Computed values

CsBrF2 (Pnnm); DFT-r2SCAN; volume 27.8 Å³ per atom
PdNiGe (No. 129), +0.5% strain applied along the [110] axis; DFT-PBEsol; volume 13.3 Å³ per atom
AgAlS₂ (silver aluminum disulfide) (No. 166), under biaxial strain of -1% in the (0001) plane; DFT-PBEsol; volume 18.9 Å³ per atom [observed: unstrained AgAlS2 (P3m1): volume 18.14 Å³/atom (diffraction)]
K3BAs2 (C2/c); DFT-r2SCAN; volume 31.1 Å³ per atom
ordered ScTe₀.₅Se₀.₅ (No. 187); DFT-r2SCAN; volume 23.1 Å³ per atom
Cd2SiGePAs3 (P1); DFT-r2SCAN; volume 23.9 Å³ per atom
Ca₂FeCo₃Si₄ (No. 21); rVV10; volume 15.3 Å³ per atom
Ca₂PtSn (No. 123); r2SCAN+SOC; volume 24.4 Å³ per atom
Sn₃ZnSeTe₃ (No. 38); DFT-PBEsol; volume 29.2 Å³ per atom
Al3NPAs (Imm2), at 7.5 GPa; r2SCAN-L; volume 16.0 Å³ per atom
Sc₂Co₃Ga (No. 166), -1% strain applied along the [11̄00] axis; r2SCAN+rVV10; volume 13.7 Å³ per atom
LaRh₂Pd₄ (No. 139); r2SCAN+SOC; volume 17.1 Å³ per atom
SrNi2Si2 (I4/mmm), -3.6% biaxial strain in the (001) plane; HSE12s; volume 16.5 Å³ per atom
Ce₂N₂Se (No. 164), under biaxial strain of -2% in the (0001) plane; DFT-r2SCAN; volume 18.2 Å³ per atom
ordered RuAl₀.₇₅In₂.₂₅ (No. 1), under biaxial strain of +1.2% in the (001) plane; DFT-PBEsol; volume 21.0 Å³ per atom
KHBr2 (I4/mcm); SevenNet-0 (machine-learned potential); volume 30.3 Å³ per atom
ordered Zn₀.₅Hg₀.₅Se₀.₅Te₀.₅ (No. 8); DFT-HSE06; volume 29.1 Å³ per atom
ordered Hg₀.₂Zn₀.₈Se₀.₈Te₀.₂ (No. 44); vdW-DF3-opt2; volume 25.3 Å³ per atom
MoGe (No. 198); vdW-DF-cx; volume 15.4 Å³ per atom
ordered GaAs₀.₂Sb₀.₈ (No. 8); DFT-r2SCAN; volume 27.5 Å³ per atom
IrRh (P-6m2); OFR2; volume 13.9 Å³ per atom
BaCuSn₃ (No. 107); PET-OMat-S (machine-learned potential); volume 27.6 Å³ per atom
Pb3HgSe2Te2 (R3m); DFT-r2SCAN; volume 30.9 Å³ per atom
InGa₅P₅Sb (No. 156); SOGGA11; volume 22.7 Å³ per atom
InTe (Fm-3m), -2% uniaxial strain along [111]; HISS; volume 29.6 Å³ per atom [observed: unstrained InTe (Fm-3m): volume 29.22 Å³/atom (diffraction)]
ScZnGaAl (Pmmm); mBEEF; volume 17.0 Å³ per atom
Au₂CrO₂ (No. 164), under biaxial strain of -0.5% in the (0001) plane; r2SCAN+rVV10; volume 12.8 Å³ per atom
GaAl₂As₂Sb (No. 44), under biaxial strain of +3.6% in the (010) plane; BEEF-vdW; volume 27.3 Å³ per atom
VSi₃C₄ (No. 8); DFT-HSE06; volume 10.7 Å³ per atom
TiS₂ (titanium(IV) sulfide) (No. 160); HSE06+D3(BJ); volume 18.1 Å³ per atom [observed: TiS2 (C2/m): volume 39.12 Å³/atom (diffraction)]
NaSr₂LaTe₄ (No. 10); DFT-r2SCAN; volume 36.1 Å³ per atom
ZrPS (P4/nmm); MACE-MPA-0 (machine-learned potential); volume 16.6 Å³ per atom